Hf₂Ta₃WC₆ in No. 8 by r²SCAN (remark: doubtful: it includes the strain energy of another functional's geometry) → formation energy -0.73 eV per atom
LaGdO₃ (lanthanum gadolinium oxide) in No. 156 by GGA-PBEsol → volume 14.9 Å³ per atom
HfVN₂ in No. 123, ferromagnetically ordered by SCAN (remark: doubtful) → volume 10.5 Å³ per atom
CoAu2CuSn4 in P2/m by SevenNet-l3i5 (machine-learned potential) → shear modulus (Hill average) 20.41 GPa, Young's modulus (Hill average) 56.55 GPa, Poisson's ratio (Hill average) 0.385, longitudinal speed of sound in a polycrystal 3.314 km/s, transverse speed of sound in a polycrystal 1.432 km/s, elastic Debye temperature 175.5 K
SrPbTi2O6 in P4/mmm by optB88-vdW → volume 12.3 Å³ per atom
Co₄Cu₃Al₇ in No. 156 by r²SCAN → density of states within about 0.4 eV of the Fermi level 0.432 states/eV per atom, spin polarisation near the Fermi level -28.15 %, largest spin moment on one atom 1.532 μB
ordered Si₀.₅Ge₀.₂₅Sn₀.₂₅ in No. 115, -3% axial strain along [001] at fixed cross-section by r²SCAN → lowest optical phonon at the zone centre (negative if imaginary) 79.98 cm⁻¹
Cr₄NbN₅ in No. 71 by GGA-PBEsol → volume 9.0 Å³ per atom
GeS (germanium monosulfide), nanosheet, in the unit cell of GeSe by r²SCAN+rVV10 → hole mass (harmonic mean over directions) 0.285 m_e
CuSnO₂ in No. 99, uniaxial strain ∥ [100]: -1% by PBE+D3(BJ) → density of states within about 0.2 eV of the Fermi level 0.426 states/eV per atom, mean Fermi velocity 3.438 10⁵ m/s, energy relative to the unstrained cell 0.574 meV/atom, uniaxial stress, positive in tension -1.288 GPa
Al₂InGa₃N₆ in No. 157 by PET-OMat-S (machine-learned potential) → shear modulus (Hill average) 103.3 GPa, Young's modulus (Hill average) 256.6 GPa, elastic constant C11 316.3 GPa, elastic constant C12 107.2 GPa, elastic constant C13 78.43 GPa, elastic constant C33 333.2 GPa
NaH₂Sb₃O₉ in No. 2 by SevenNet-l3i5 (machine-learned potential) → bulk modulus 31 GPa
Hf8O13 in R-3, +1.6% biaxial strain in the (10-10) plane, other dimensions held by GGA-PBE (remark: doubtful) → hole mass (harmonic mean over directions) 0.850 m_e, energy relative to the unstrained cell 7.077 meV/atom
Y₂Si₃P₄O₃ in No. 113 by GGA-PBE → volume 18.4 Å³ per atom
thortveitite-type scandium disilicate, +2% biaxial strain parallel to (001), zero out-of-plane strain by GGA-PBE → mean distance to the nearest neighbour 1.740 Å, shortest distance from Sc to its first shell of neighbours 2.138 Å, longest distance from Sc to its first shell of neighbours 2.256 Å
InPbS in No. 166, at 1 GPa by LDA → density of states within about 0.2 eV of the Fermi level 0.514 states/eV per atom
HfSeS in No. 164 by r²SCAN+rVV10 → calculated band gap 0.60 eV
ordered Nb₀.₅Ta₀.₅Ge in No. 25 by GGA-PBEsol → formation energy -0.26 eV per atom
HfPtSe₂Te₂, nanosheet by LDA (remark: doubtful) → work function 5.01 eV
CsYAl8 in C2/m by PET-OMAD-S (machine-learned potential) (remark: without LO-TO splitting) → highest zone-center phonon frequency 367 cm⁻¹
InGa5P6 in Cm, +2.4% shear strain between [100] and [001] by GGA-PBE → mean distance to the nearest neighbour 2.394 Å, shortest distance from In to its first shell of neighbours 2.511 Å, longest distance from In to its first shell of neighbours 2.552 Å
Ba₂PbSnF₈ in No. 99 by MS2 → calculated smallest direct gap 3.477 eV
LiF (lithium fluoride) by GGA-PBE (remark: without LO-TO splitting) → highest zone-center phonon frequency 276 cm⁻¹ [measured: highest zone-centre phonon = 305.2 cm⁻¹]
LaScAl₂O₆ in No. 44 by revTPSS → mean electron effective mass 1.48 electron masses